First-principles data

With DFT (PBEsol), we obtain for a neutral O vacancy defect (next to 2 Fe and 2 Sc) in rhombohedral Fe1 O3 Sc1 [No. 155] (40-atom cell, from the pure elements) a defect formation energy of 4.39 eV.

Calculations on P on the Se site in 1T-TiSe$_2$ (12.5% P) with DFT-LDA yield a density of states within about 0.4 eV of the Fermi energy of 0.314 states/eV per atom.

Calculations on rutile CrO$_2$ with WC yield a density of states within about 0.2 eV of the Fermi energy of 0.222 states/eV per atom, a spin polarization ratio near the Fermi energy of 100 % and a highest spin magnetic moment among all atomic sites of 2.045 Bohr magnetons.

Calculations on Fe on the Co site in rhombohedral Al1 Co1 [No. 166] (1 in 16) with DFT (PBEsol) yield a density of states within about 0.4 eV of the Fermi energy of 0.923 states/eV per atom, a spin polarization ratio near the Fermi energy of -29.40 %, a M$_{tot}$ per cell of 11.06 Bohr magnetons and a highest spin magnetic moment among all atomic sites of 2.009 Bohr magnetons.

Calculations on the (010) surface of Sb2SeTe2 [C2/m] (4.2 Å film) with DFT (PBEsol) yield an E$_{vac}$ − E$_{VBM}$ of 4.80 eV.

Calculations on the (010) surface of Y2ScNbO7 [Cm] (4.8 Å film) with DFT (PBE) yield a calculated energy band gap of 3.18 eV.

With AM05, we obtain for trigonal Al2 As1 Bi1 (11$\bar{2}$0) [No. 156] (6.4 Å film) an electron affinity χ of 4.19 eV.

With DFT (PBEsol), we obtain for trigonal ordered In$_{0.75}$Al$_{0.25}$P (11$\bar{2}$0) [No. 156] (10.2 Å film) a mean distance to the closest neighbouring atom of 2.454 Å, a film thickness t from the outermost nuclear positions of 8.746 Å and a minimum atomic pair distance r$_{min}$ of 2.307 Å.

Calculations on rhombohedral Ga1 P1 [No. 166] with PBE0@PBE yield a calculated energy band gap of 2.07 eV. Measurements on Ga1 P1 (sphalerite) find a band gap of 2.3 eV.

Calculations on cubic As1 Mn1 Ni1 (110) [No. 216] (8.0 Å film) with DFT (r2SCAN) yield a magnetic moment per atom of 1.34 μB per atom.

With AM05, we obtain for a thin (110)-oriented layer of N2 O1 Si2 (about 14 Å thick, with Sb for the outermost N) an E$_{vac}$ − E$_{VBM}$ of 4.91 eV.

With DFT (PBE), we obtain for the (10-10) surface of Fe2P-type Pt2Ge [P-62m] (5.9 Å film) (remark: doubtful: it includes the strain energy of another functional's geometry) a surface energy of 1.37 J/m^2.

Calculations on Sr on the Ba site in cubic BaF$_2$ (1 in 8) with HSE06@PBE yield a calculated widest DOS gap near the Fermi level E$_F$ of 8.674 eV and a calculated HOMO-LUMO gap of 8.674 eV. Experimentally, undoped BaF2 (cubic fluorite, Fm-3m) has a band gap of 11.0 eV.

With r2SCAN+D4, we obtain for a nanosheet of monoclinic ordered Mg$_{0.5}$Cd$_{0.5}$I$_2$ [No. 12] (2 layers) an electron affinity χ of 3.83 eV.

With DFT (PBE), we obtain for orthorhombic Al1 Co2 Ir1 (010) [No. 71] (6.1 Å film) a work function Φ of 4.86 eV.

With DFT (PBE), we obtain for monoclinic Ge1 Si1 W1 [No. 12] (remark: doubtful: it includes the strain energy of another functional's geometry) an enthalpy of formation of -0.07 eV per atom.

Calculations on orthorhombic In1 N6 Sc5 [No. 65] with DFT (PBE) yield a G$_{VRH}$ of 136.9 GPa and a Hill Young's modulus E$_H$ of 331.7 GPa.

Calculations on the (11-20) surface of MgZnS2 [R3m] (3.9 Å film) with optB88-vdW (remark: doubtful: it includes the strain energy of another functional's geometry) yield a surface energy of 0.62 J/m^2.

Calculations on α-GeSe [No. 62] with HSE06@PBE yield a calculated minimum direct band gap of 1.399 eV. Experiment gives it a smallest direct gap of 1.15 eV (single crystal, room-temperature absorption).

Calculations on tetragonal Co2 Fe3 Pt1 [No. 123] with DFT (PBE) yield a magnetic moment per atom of 2.02 μB per atom.

Calculations on the (010) surface of MgSiP2 [Pna21] (4.0 Å film) with DFT (PBEsol) yield an E$_{vac}$ − E$_{VBM}$ of 5.95 eV.

With DFT (PBE), we obtain for monoclinic Al2 Co1 Ni1 [No. 4] (remark: doubtful: it includes the strain energy of another functional's geometry) an enthalpy of formation of -0.52 eV per atom.

Calculations on δ-TiN (110) (9.0 Å film) with PET-OMat-S (machine-learned potential) yield a surface energy of 2.65 J/m^2.

With rev-vdW-DF2, we obtain for orthorhombic ordered Ge$_{0.25}$Si$_{0.75}$ [No. 44] a calculated minimum direct band gap of 0.709 eV.